Computed values

rubidium scandium indium fluoride (Rb2ScInF6) in No. 225 by GGA-PBE -> cell volume per atom 20.2 A^3/atom
hafnium dioxide in No. 137 by GGA-PBE -> unit-cell edge length a 3.604 Å, unit cell dimension c 5.264 Å, density 10.22 g cm⁻³, mean nearest-neighbour distance 2.069 Å, smallest interatomic separation 2.069 Å; vs experiment: HfO2 (phase not stated): density = 10.2 g/cm³
rutile-type rhodium(IV) oxide, (001) surface, 9.3 Å thin film by GGA-PBEsol -> workfunction 5.54 eV
Si2SnGe in No. 115, Al_{Si} center, 25% Al substitution by RPBE -> calculated HOMO-LUMO gap 0.000 eV
TaSiAs in No. 129, (100) surface, 7.0 Å thin film by r²SCAN -> mean nearest-neighbour distance 2.560 Å, film thickness measured between the outermost atomic centers 5.221 Å, smallest interatomic separation 2.452 Å
cadmium zinc sulfide (CdZnS2) in No. 160 by HSE06@PBE -> calculated band gap Eg 2.37 eV
beta-mercuric sulfide in No. 216, (110) surface, 4.2 Å thin film by HSE -> calculated band gap Eg 2.07 eV; vs experiment: HgS (F-43m): optical gap = 0.54 eV (film, absorption edge from transmission and reflection)
titanium orthosilicate in No. 26 by GGA-PBEsol (remark: without LO-TO splitting) -> ω_max(Γ) 1147 cm⁻¹
magnesium zinc oxide (MgZnO2) in No. 166, (11-20) surface, 9.1 Å thin film by GGA-PBE -> surface energy σ 1.68 J m⁻²
tantalum(V) oxide in No. 59, (010) surface, 13.0 Å thin film by PET-MAD-S 1.6 (machine-learned potential) -> surface energy σ 0.78 J m⁻²
WSeTe in P63mc, sheet, 3 layers by PBE+D3(BJ) -> cleavage energy Ecl 0.70 J m⁻²
PdSeS in No. 14, (001) surface, 5.6 Å thin film by GGA-PBE (remark: doubtful: it includes the strain energy of another functional's geometry) -> surface energy σ 0.57 J m⁻²
ZrCo6Ge6 in P6/mmm, (10-11) surface, 3.8 Å film by GGA-PBE -> D(E) averaged from about 0.2 eV below to about 0.2 eV above EF 0.983 states/eV per atom
ZrO2 in P42/nmc, (100) surface, 5.4 Å film by revPBE (remark: doubtful: it includes the strain energy of another functional's geometry) -> surface energy σ 1.41 J m⁻²; vs experiment: ZrO2 (tetragonal, P42/nmc): mean surface energy = 0.9 J/m² (nanostructure, surface enthalpy, nanocrystalline samples, area from XRD crystallite size, oxide melt solution calorimetry)
cesium lithium sulfide (CsLi3S2) in No. 164, As_{S} center, 1-in-12 replacement by GGA-PBE -> net magnetic moment of the simulation cell (spin only) 1 μ_B, maximum site-projected spin moment 0.269 μ_B
zinc mercury sulfide (Zn5HgS6) in No. 6 by GGA-PBEsol -> formation energy per atom -0.69 eV/atom
silver cobaltite in No. 166, (11-20) surface, 8.5 Å thin film by GGA-PBEsol -> ionization potential (IP) 4.52 eV
CSi7 in No. 160 by GGA-PBEsol -> cell volume per atom 17.5 A^3/atom
intermetallic MgAl4 in No. 12, (001) surface, 18.7 Å thin film by GGA-PBEsol -> surface energy σ 1.18 J m⁻²
h-ScN in P63/mmc, (11-20) surface, 9.2 Å film by GGA-PBEsol -> calculated band gap Eg 0.76 eV; vs experiment: bulk ScN (Fm-3m): band gap = 0.9 eV
Na3AlGeSe in Ima2, (010) surface, 13.8 Å film by PBEsol+D3(BJ) -> ionization potential (IP) 2.17 eV
manganese cobalt boride (MnCoB2) in No. 31, (100) surface, 6.0 Å thin film by GGA-PBEsol -> D(E) averaged from about 0.2 eV below to about 0.2 eV above EF 0.493 states/eV per atom, spin polarization around the Fermi energy -56.15 %, maximum site-projected spin moment 2.558 μ_B
SrHfZnCd3Sb4 in No. 6 by GGA-PBEsol -> cell volume per atom 25.5 A^3/atom
rock-salt zirconium monocarbide, (001) surface, 7.1 Å thin film by GGA-PBE -> surface energy σ 1.61 J m⁻²; vs experiment: ZrC (Fm-3m): mean surface energy = 0.9 J/m²